DFT results

According to DFT (r2SCAN), Cs3B2V3O12 (space group P-62m) has a net moment of 0.00 μB per atom.
According to DFT (PBE), Cd6ZnSTe6 (space group Cm) (remark: doubtful: it includes the strain energy of another functional's geometry) has an energy of formation of -0.47 eV per atom.
At the DFT (PBEsol) level, TiWAl (space group Fmm2) (under uniaxial strain of -2.4% in the [010] direction) shows a longest distance from Ti to its first shell of neighbours of 3.266 Å and a mean transverse strain of 0.664 %.
At the DFT-LDA level, ordered Si<sub>0.5</sub>Ge<sub>0.5</sub> (space group P3m1) (+2.4% biaxial strain parallel to (0001)) shows an energy relative to the unstrained cell of 13.94 meV/atom and a mean in-plane stress, positive in tension of 4.465 GPa.
According to DFT (PBE), TiNb<sub>2</sub>TaC<sub>4</sub> (space group P2/m) has an energy of formation of -0.73 eV per atom.
According to DFT-LDA, BaHgO<sub>2</sub> (space group R-3m) (under uniaxial strain of +1.6% in the [1-100] direction) has a computed band gap of 2.22 eV.
At the DFT (r2SCAN) level, an atomically thin sheet of NbSSe (remark: doubtful) shows a work function of 5.99 eV.
At the DFT (PBE) level, PZT 50/50 (space group Pmm2) (remark: doubtful) shows a hole mass (harmonic mean over directions) of 0.534 m_e.
At the GFN1-xTB (tight binding) level, AlB5N6 (space group P-62m) (-1.5% uniaxial strain along [1-100]) shows a computed smallest direct gap of 2.229 eV.
At the PBE+D3(BJ) level, In2PBr (space group R3m) shows a density of 4.394 g/cm³, a mean distance to the nearest neighbour of 2.713 Å, a lattice constant a of 4.204 Å, a lattice constant c of 25.22 Å and a mean distance from the In site to its first shell of neighbours of 2.763 Å.
At the GW (G0W0@PBE) level, MgZnO2 (space group P4/mmm) shows a computed smallest direct gap of 4.978 eV. Experimentally, MgZnO2 (alloy, P63mc) has a band gap of 4.5 eV (film).
At the DFT (PBEsol) level, CoNiSi (space group F-43m) (remark: doubtful) shows a net moment of 0.38 μB per atom.
According to DFT (r2SCAN), ordered Cd0.5Hg0.5S0.25Se0.25Te0.5 (space group Pmm2, orthorhombic) has a volume of 31.3 Å³ per atom.
According to vdW-DF2, LaYRu<sub>6</sub>Sn<sub>4</sub> (space group P6/mmm) has a volume of 22.1 Å³ per atom.
According to PET-OMAD-S (machine-learned potential), Hf<sub>4</sub>C<sub>3</sub>N (space group Cmmm) (under uniaxial strain of +3% in the [100] direction) has a volume of 12.2 Å³ per atom.
According to DFT (PBE), pyrophanite (manganese titanate) (sheared by +3.38% between the [1-100] and [11-20] axes) has a mean electron mass of 2.39 electron masses.
According to DFT (PBE), ordered Ge<sub>1.5</sub>Si<sub>1.5</sub>N<sub>4</sub> (space group R3) (under uniaxial strain of +0.75% in the [0001] direction) has an energy relative to the unstrained cell of 0.709 meV/atom and a uniaxial stress, positive in tension of 3.019 GPa.
According to DFT (PBE), sulfur (space group P3<sub>1</sub>21) has a shear modulus (Hill average) of 4.09 GPa, a Young's modulus (Hill average) of 10.28 GPa, an elastic constant C11 of 2.74 GPa, an elastic constant C12 of 1.05 GPa and an elastic constant C13 of 1.67 GPa. Measurements on S (Fddd) find a Young's modulus of 19.4 GPa. Measurements on S (orthorhombic, Fddd) find a shear modulus of 5.3 GPa (single crystal, 298 K, isotropic average).
According to DFT (PBEsol), ordered SnS<sub>0.5</sub>Se<sub>0.5</sub> (space group P4/mmm) (in the Cd<sub>2</sub>SSe lattice) (remark: without LO-TO splitting) has a top optical phonon of 190 cm⁻¹.
According to PBE+D3(BJ), GaBNP (space group P-6m2) (under uniaxial strain of +1.6% in the [11-20] direction) has a volume of 15.0 Å³ per atom.
According to SevenNet-0 (machine-learned potential), Hf<sub>5</sub>AlSiC<sub>3</sub> (space group R3m) (remark: without LO-TO splitting) has a top optical phonon of 572 cm⁻¹.
According to DFT (r2SCAN), InGa<sub>2</sub>AlSb<sub>4</sub> (space group Pmm2) (at 6 GPa) (remark: without LO-TO splitting) has a top optical phonon of 357 cm⁻¹.
At the MACE-MPA-0 (machine-learned potential) level, Ba<sub>2</sub>PbGeO<sub>6</sub> (space group P4/mmm) shows a volume of 14.5 Å³ per atom.
At the SCC-DFTB (tight binding) level, C (space group Fd-3m) shows a volume of 5.6 Å³ per atom. In the lab, it shows a volume of 5.67 Å³/atom (303 K, diffraction).
At the PET-MAD-S 1.6 (machine-learned potential) level, In<sub>2</sub>GaAl<sub>3</sub>N<sub>6</sub> (space group Cm) (-1.5% biaxial strain parallel to (001)) shows an energy relative to the unstrained cell of 5.722 meV/atom and a mean in-plane stress, positive in tension of -5.158 GPa.
At the DFT (PBE) level, TiSnS<sub>4</sub> (space group Imma) shows a lattice constant a of 6.980 Å, a lattice constant b of 7.435 Å, a lattice constant c of 10.38 Å, a density of 3.633 g/cm³, a mean distance to the nearest neighbour of 2.482 Å and a shortest distance from S to its first shell of neighbours of 2.442 Å.
At the DFT-LDA level, ScAlO3 (space group R32) (-0.75% biaxial strain in the (10-10) plane) shows a volume of 9.7 Å³ per atom. Experimentally, unstrained ScAlO3 (Pnma) has a volume of 9.30 Å³/atom (283 K, diffraction).
At the DFT-LDA level, WSnSi (space group Cmcm) (on the lattice of WGeSi) shows a mean distance to the nearest neighbour of 2.605 Å and a mean distance from the Sn site to its 10 nearest neighbours of 2.659 Å.
According to DFT (PBE), cubic LaAlO3 (space group Pm-3m) (on the lattice of YAlO3) has a lowest optical phonon at the zone centre (negative if imaginary) of 191.5 cm⁻¹.
At the PBE+D3(BJ) level, Cu<sub>6</sub>InSn (space group P4/mmm) (+1% biaxial strain parallel to (001)) shows a volume of 14.2 Å³ per atom.
According to PBE+D3(BJ), RbNaHI (space group P4mm) (+2% [001] uniaxial strain, lateral dimensions fixed) has an energy relative to the unstrained cell of 0.840 meV/atom and a uniaxial stress, positive in tension of 0.550 GPa.
According to DFT-LDA, TaW (space group Cmmm) (remark: without LO-TO splitting) has a top optical phonon of 208 cm⁻¹.